compound & space group & system & experimental value & functional & remark & calculated band gap [eV] \\
\hline
TiTaAl6 & P4/mmm & - & - & DFT-LDA & - & 0.0 \\
3R-tungsten disulfide & - & pressure: 1.5 GPa & WS2 (3R, R3m) at ambient pressure: optical gap 2.07 eV & HSE06@PBE & - & 1.2 \\
hexagonal AlInN₂Sn₄ & #187 & - & - & r2SCAN meta-GGA & - & 0.0 \\
tetragonal FH₂In & #123 & +1.5% [001] uniaxial strain & - & LAK & - & 0.0 \\
CsCl & Pm-3m & -4.5% biaxial strain in the (110) plane, other dimensions held & unstrained CsCl (Pm-3m): band gap 8.4 eV (approximate, exciton absorption not clearly separated, optical absorption) & HSE06@PBE & - & 6.2 \\
tetragonal Ge₄PbSi₂Sn & #82 & - & - & HSE06 hybrid DFT & - & 0.5 \\
trigonal ordered Ga₀.₅Al₀.₅N & #156 & (0001) plane strained biaxially by -2% & - & GW (G₀W₀@PBE) & - & 4.0 \\
rhombohedral arsenic trichloride & #148 & pressure: 1 GPa & - & rSCAN & - & 3.9 \\
monoclinic ordered Cs₀.₅Rb₀.₅Cl₄ & #7 & (100) plane strained biaxially by -0.75% & - & DFT (PBE) & - & 2.5 \\
orthorhombic Ge₃Si₂Sn & #44 & +0.5% [001] uniaxial strain & - & HSE06@PBE & - & 0.8 \\
rhombohedral bismuth scandate & #161 & constrained to the BiFeO₃ lattice & - & DFT (PBEsol) & - & 3.0 \\
orthorhombic HfNb₃O₈ & #71 & - & - & PW91 & - & 0.0 \\
zinc-blende aluminum phosphide & #216 & (110) plane strained biaxially by +2.4% & unstrained AlP (F-43m): band gap 2.5 eV & PBEsol0 & - & 2.8 \\
InAl3N4 & Cm & -1% uniaxial strain along [001] & - & HSE06@PBE & - & 3.5 \\
magnesium scandium sulfide thiospinel & - & - & band gap 3.0 eV (powder, 300 K, optical) & DFT (PBE) & - & 1.6 \\
Ni2AlAs & Pmc21 & +3% biaxial strain in the (100) plane & - & r2SCAN+rVV10 & - & 0.0 \\
α-quartz-type beryllium fluoride & - & - & - & HSE06@PBE & - & 10.7 \\
B2 AgLi & - & - & - & DFT (PBE) & - & 0.0 \\
rhombohedral AgCuI₂ & #166 & - & - & HSE06+D3(BJ) & doubtful: the step to a band edge, which was taken from another method's bands, may not hold here & 1.3 \\
trigonal CdHgSTe & #156 & uniaxial ε_[0001] = +1%, ε⊥ = 0 & - & PBE+D3(BJ) & - & 0.0 \\
tetragonal O₆PbSn₂Sr & #121 & - & - & r2SCAN meta-GGA & - & 2.2 \\
tetragonal BiIn₂Sb & #99 & - & - & r2SCAN meta-GGA & - & 0.0 \\
rhombohedral lithium hexafluoroaurate & #148 & (0001) plane strained biaxially by +0.8% & - & DFT-LDA & - & 2.1 \\
Na3BiO4 & Cmmm & - & Na3BiO4 (monoclinic, P2/c): band gap 2.61 eV (powder) & DFT (PBE) & - & 0.8 \\
antiperovskite INa₃O & - & - & - & HSE06@PBE & - & 3.5 \\
cubic CaO₆Sr₂W & #225 & - & CaO6Sr2W (P21/c): band gap 3.6 eV (powder, diffuse reflectance) & DFT (PBEsol) & - & 2.8 \\
monoclinic C₂Ge₂Si₃Sn & #6 & (010)-plane biaxial strain: +1.6%, cell clamped out of plane & - & DFT (PBE) & - & 0.0 \\
epsilon-iron & - & applied [1-100]–[11-20] shear of +2.25% & unstrained Fe (phase not stated): band gap 0 eV (a metal, no gap) & DFT-LDA & - & 0.0 \\
α-quartz-type aluminum phosphate & - & (0001) plane strained biaxially by +1.6% & unstrained AlPO4 (phase not stated): optical gap 8.1 eV & PBE+D3(BJ) & - & 5.7 \\
orthorhombic ordered Hf₀.₂₅Zr₀.₇₅S₂ & #38 & - & - & DFT (PBEsol) & - & 0.7 \\
hexagonal AlBiO₆Sc₂ & #187 & pressure: 16 GPa & - & GW (G₀W₀@PBEsol) & - & 2.4 \\
HfTiVN3 & I4mm & -1% biaxial strain in the (001) plane & - & optB88-vdW & - & 0.0 \\